| crystal | space group | case | method | remark | result | lab value |
|---|---|---|---|---|---|---|
| GeSeSnTe | R3m | +2% (10-10) biaxial strain, out-of-plane dimension fixed | HSE06 hybrid DFT | - | theoretical direct gap E_g,dir 0.769 eV; ΔE vs. the undeformed cell 4.964 meV per atom; mean biaxial stress (tension positive) 1.491 GPa | - |
| O4TaY | Cmc2_1 | uniaxial [001] strain of +3%, laterally clamped | HSE06 hybrid DFT | - | theoretical band gap E_g 5.03 eV | unstrained O4TaY (phase not stated): optical gap = 5.2 eV (luminescence excitation spectrum) |
| AuCo2Hf2 | P4/mbm | - | GGA-PBEsol | - | mean density of states in a window of roughly ±0.2 eV centred on E_F 0.983 states/eV per atom; polycrystalline shear modulus in the Voigt-Reuss-Hill approximation 64.26 GPa; Young's modulus (Voigt–Reuss–Hill average) 172.2 GPa; C11 257.5 GPa; C12 144.5 GPa; C13 150.3 GPa | - |
| Be2HgSe5Zn2 | R3m | +1.5% [11-20] uniaxial strain | EV93 | - | average electron effective mass 0.18 mₑ | - |
| PSc2Se | Pmmn | in the unit cell of Sc2AsSe | vdW-DF3-opt1 | - | mean density of states in a window of roughly ±0.2 eV centred on E_F 0.380 states/eV per atom | - |
| KNaMnH6 | P42/mmc | - | AM05 | - | average electron effective mass 1.73 mₑ | - |
| CH4N2Se | P2_12_12 | at a pressure of 3 GPa | HSE06+D3 | - | average electron effective mass 1.10 mₑ | - |
| CMg2NTi4 | P-3m1 | -1% [0001] uniaxial strain | SCAN | - | mean density of states in a window of roughly ±0.2 eV centred on E_F 0.613 states/eV per atom | - |
| Al2CdO4 | P2_1/m | biaxially strained by -2% in the (001) plane | r2SCAN meta-GGA | doubtful | direction-averaged hole mass m_h (harmonic mean) 0.966 mₑ | - |
| CdCl2H8N4 | C2/m | - | PET-OMat-S+D3(BJ) (machine-learned potential) | - | polycrystalline shear modulus in the Voigt-Reuss-Hill approximation 12.21 GPa; Young's modulus (Voigt–Reuss–Hill average) 31.39 GPa; Poisson's ratio (Hill) 0.285; longitudinal wave velocity of the polycrystalline aggregate 3.899 km s⁻¹; shear sound speed (polycrystalline) 2.137 km s⁻¹; Debye temperature from elastic constants 326.7 K | - |
| IrSeF | P3m1 | on the lattice of IrSF | DD-PBE0 | - | theoretical direct gap E_g,dir 2.507 eV | - |
| Al2As2In3Sb3 | Cm | biaxially strained by +2% in the (001) plane | r2SCAN meta-GGA | - | V/N 30.5 Å³ per atom | - |
| ZnGeO3 | R32 | - | rigid-ion Morse (force field) | - | polycrystalline shear modulus in the Voigt-Reuss-Hill approximation 95.07 GPa; Young's modulus (Voigt–Reuss–Hill average) 245.9 GPa; C11 330.8 GPa; C12 143.0 GPa; C13 107.2 GPa; C33 412.9 GPa | - |
| stannite-type Cu2Se4SnZn | - | shear strain of +4.5% between the [110] and [001] directions | HSE06 hybrid DFT | - | theoretical band gap E_g 0.56 eV | unstrained Cu2Se4SnZn (tetragonal (kesterite or stannite), I-4): band gap = 0.95 eV (300 K, spectroscopic ellipsometry) |
| AlMo2N | P6_3/mmc | biaxially strained by -1% in the (11-20) plane | r2SCAN meta-GGA | - | perpendicular strain ε_⊥ along the (11-20) normal 1.471 % | - |
| HfSe2Te2Zr | P2/m | -1.5% [100] uniaxial strain | rVV10 | - | ΔE vs. the undeformed cell 0.840 meV per atom; uniaxial stress (+ tensile, − compressive) -0.625 GPa | - |
| CrPt12Sn3 | P4/mmm | - | GGA-PBEsol | - | net magnetic moment μ 0.18 μ_B/atom | - |
| Hf2Si | I4/mcm | -3% uniaxial strain along [100] | WC | - | mean density of states in a window of roughly ±0.2 eV centred on E_F 0.427 states/eV per atom | - |
| GeNi2 | P4/nmm | - | LAK | - | theoretical band gap E_g 0.00 eV | - |
| Ir3TiAl4 | P2/m | - | r2SCAN meta-GGA | - | mean bond length between the Ti site and its 12 nearest neighbours 2.799 Å | - |
| Al3As6Ga4InSb2 | Cm | - | HSE06 hybrid DFT | - | unit-cell edge length a 14.32 Å; cell parameter along the b axis 8.272 Å; cell length c 8.270 Å; D_calc 4.841 g/cm³; average nearest-neighbor distance 2.505 Å; conventional unit cell angle β 125.2 deg | - |
| GaInN7Sc5 | R3m | - | GGA-PBEsol | - | E_form -1.48 eV/atom | - |
| CoCs2FSSe | Cm | -1% [11-20] uniaxial strain | r2SCAN meta-GGA | - | theoretical direct gap E_g,dir 1.286 eV | - |
| VCo2Ga | Pm-3m | - | GGA-PBEsol | - | E_form -0.29 eV/atom | VCo2Ga (Fm-3m): formation enthalpy = -113.6 kJ/mol (powder, 298 K, high-temperature direct synthesis calorimetry) |